{"compound": "orthorhombic TiNiBe", "space_group": "Pnma", "system": "without spin polarization", "method": "r2SCAN", "B_0 [GPa]": 158}
{"compound": "hexagonal ReIrB2", "space_group": "P-6m2", "method": "r2SCAN", "B_0 [GPa]": 349}
{"compound": "CaNiN", "space_group": "P42/mmc", "method": "PBE", "B_0 [GPa]": 107}
{"compound": "KAuS2", "space_group": "Pbam", "method": "r2SCAN", "B_0 [GPa]": 26}
{"compound": "trigonal ordered W0.75Mo0.25O2", "space_group": "P3m1", "method": "r2SCAN", "B_0 [GPa]": 218}
{"compound": "hexagonal TaAuZn", "space_group": "P63/mmc", "method": "r2SCAN", "B_0 [GPa]": 183}
{"compound": "tetragonal OsBeGe", "space_group": "I4mm", "method": "r2SCAN", "B_0 [GPa]": 229}
{"compound": "GdS", "space_group": "Fm-3m", "method": "r2SCAN", "B_0 [GPa]": 94, "experiment": "bulk modulus = 120 GPa"}
{"compound": "WC-type CrC", "space_group": "P-6m2", "system": "no spin", "method": "PBE", "B_0 [GPa]": 344}
{"compound": "orthorhombic Y3Sc2Al5B20", "space_group": "Cmmm", "method": "r2SCAN", "B_0 [GPa]": 186}
{"compound": "rhombohedral KEuO2", "space_group": "R-3m", "method": "r2SCAN", "B_0 [GPa]": 79}
{"compound": "KBiNi2O4", "space_group": "P4/mmm", "method": "r²SCAN+rVV10", "B_0 [GPa]": 104}
{"compound": "orthorhombic MoNiSi", "space_group": "Cmcm", "method": "r2SCAN", "B_0 [GPa]": 266}
{"compound": "orthorhombic YRhTe", "space_group": "Pnma", "method": "r2SCAN", "B_0 [GPa]": 103}
{"compound": "orthorhombic ScNiIr", "space_group": "Imma", "method": "r2SCAN", "B_0 [GPa]": 198}
{"compound": "hexagonal CsSmS2", "space_group": "P63/mmc", "method": "r²SCAN+rVV10", "B_0 [GPa]": 46}